DFT results

Mg₂Hg₂ZnTe₅ [I4̄m2, #119] by vdW-DF-C09 -> reciprocal of the direction-averaged inverse hole effective mass 0.199 m0
CaSnS2 [Imma] by PBEsol -> V/N 23.4 Å3/atom
BeGa₂Te₄ [I4̄, #82] by GLLB-SC -> theoretical E_g (direct) 1.815 eV
ScAg₅As [P4/mmm, #123], +1% equibiaxial strain in (001) by HSE06 -> mean density of states in a window of roughly ±0.2 eV centred on E_F 0.354 states/eV per atom, ΔE vs. the undeformed cell 0.994 meV atom⁻¹, mean in-plane stress (negative in compression) 0.807 GPa
MgCu2O3 [Pmmn], +1% uniaxial strain along [100] by PBEsol+DMFT -> largest paramagnetic-state d-shell local moment at long times 0.857 μB, largest equal-time local magnetic moment of any d shell 0.938 μB
fcc gold, +0.75% equibiaxial strain in (111) by PBEsol (remark: doubtful) -> ΔE vs. the undeformed cell 0.355 meV atom⁻¹
Pt₄S₃SeTe₄ [P3m1, #156] by LDA (remark: doubtful) -> mean density of states in a window of roughly ±0.4 eV centred on E_F 0.534 states/eV per atom
Ag₃Ru₄ [R3̄m, #166] by PET-OMAD-S (machine-learned potential) -> C44 45.31 GPa, VRH Poisson's ratio 0.327, speed of sound (longitudinal, polycrystalline) 4.913 km/s, transverse wave speed c_T in a polycrystalline solid 2.494 km/s, Debye characteristic temperature from elastic data 339.2 K
WMo₂NbSe₈ [P3m1, #156] by LDA -> mean density of states in a window of roughly ±0.4 eV centred on E_F 0.245 states/eV per atom
diplatinum silicide [I4/mmm, #139], +3.6% equibiaxial strain in (100) by HSE06 -> V/N 15.7 Å3/atom [experiment: unstrained Pt2Si (I4/mmm): volume = 15.49 Å³/atom (diffraction)]
Zr₃VN [C2/m, #12] by mBEEF (remark: doubtful: it includes the strain energy of another functional's geometry) -> ΔH_f -0.64 eV/atom
SnGeO₄ [Cmmm, #65], -2.4% equibiaxial strain in (100) by sX-LDA -> theoretical energy gap 3.26 eV
magnesium telluride [P4₂/mnm, #136], uniaxially strained by +1% along [100], zero transverse strain by r²SCAN+SOC -> ΔE vs. the undeformed cell 0.181 meV atom⁻¹, longitudinal stress in uniaxial tension (+) or compression (−) 0.324 GPa
ethylene glycol (C₂H₆O₂) by rVV10 -> electron band mass 1.51 m0
Ag₂CdSiSeTe₃ [Aem2, #39], Cm ordered phase, 42% dissimilar pairs by HSE06 -> ΔE relative to the Cm ordered structure (50% unlike pairs) 0.669 meV atom⁻¹
CaLaInSn [Amm2, #38] by PBEsol -> mean density of states in a window of roughly ±0.2 eV centred on E_F 0.630 states/eV per atom, mean Fermi velocity ⟨v_F⟩ 3.026 10⁵ m/s, shear modulus (VRH average) 25.49 GPa, Young's modulus E in the Hill approximation 65.11 GPa, VRH Poisson's ratio 0.277, speed of sound (longitudinal, polycrystalline) 3.839 km/s